First-principles data

| compound | symmetry | theory | result | expt. |
|---|---|---|---|---|
| Fr(O2)4 | Immm | r2SCAN | magnetization 0.077 T | - |
| NaLi2NpCl6 | R3 | r2SCAN+U | magnetization 0.20 T | - |
| Y8RhCu2 | C2/m | r2SCAN | magnetization 0.027 T; degree of spin polarisation at the Fermi energy 7 % | - |
| ScZrMnCo3 | R3m | r2SCAN | magnetization 0.71 T; degree of spin polarisation at the Fermi energy -34 % | - |
| FeCoNiPt | Pmmm | r2SCAN | magnetization 1.43 T; degree of spin polarisation at the Fermi energy -37 % | FeCoNiPt (alloy, Fm-3m): saturation moment per atom = 1.452 μB (50 K, isothermal magnetization) |
| TaCr | P63/mmc | r2SCAN | magnetization 0.005 T; degree of spin polarisation at the Fermi energy 0.0 % | - |
| Na2SrPaF8 | I-4m2 | r2SCAN | magnetization 0.067 T | - |
| AgPu2F8 | C2/m | r2SCAN | magnetization 0.66 T; degree of spin polarisation at the Fermi energy 100 % | - |
| Ba2NpSe4 | Pbam | r2SCAN+rVV10 | magnetization 0.15 T | - |
| La2Sc2BiSb | I4mm | r2SCAN+rVV10 | magnetization 0.24 T; degree of spin polarisation at the Fermi energy 26 % | - |
| RbLa2CoO5 | P4/mbm | r2SCAN+U | magnetization 0.17 T | - |
| Ti2W | P21/m | r2SCAN | magnetization 0.11 T; degree of spin polarisation at the Fermi energy 1 % | - |
| RhPd8 | I4/mmm | r2SCAN | magnetization 0.41 T; degree of spin polarisation at the Fermi energy -76 % | - |
| Y12Co6In | Im-3 | r2SCAN | magnetization 0.028 T; degree of spin polarisation at the Fermi energy -41 % | - |
| MnCr2HfS6 | R3 | r2SCAN | magnetization 0.063 T | - |
| Fe2Rh5Pt | I4/mmm | r2SCAN | magnetization 0.89 T; degree of spin polarisation at the Fermi energy -4 % | - |
| Co2Ni | Immm | r2SCAN | magnetization 1.59 T; degree of spin polarisation at the Fermi energy -75 % | - |
| ScMnCo | Imma | r2SCAN | magnetization 0.94 T; degree of spin polarisation at the Fermi energy -26 % | - |
| Ba5MgAg2 | I4/mcm | r2SCAN | magnetization 0.00 T; degree of spin polarisation at the Fermi energy -31 % | - |
| MgRu2Sn | Fm-3m | r2SCAN | magnetization 0.10 T; degree of spin polarisation at the Fermi energy -36 % | - |
| ordered Hf0.75Zr0.25Co | R-3m | r2SCAN | magnetization 0.35 T; degree of spin polarisation at the Fermi energy 57 % | - |
| SrEu2UO6 | P21/c | r2SCAN | magnetization 1.03 T; degree of spin polarisation at the Fermi energy 100 % | - |
| FrK2CrO4 | I-42m | r2SCAN+U | magnetization 0.072 T | - |
| Fe3Pd6Cu2 | C2/m | r2SCAN | magnetization 0.88 T; degree of spin polarisation at the Fermi energy -52 % | - |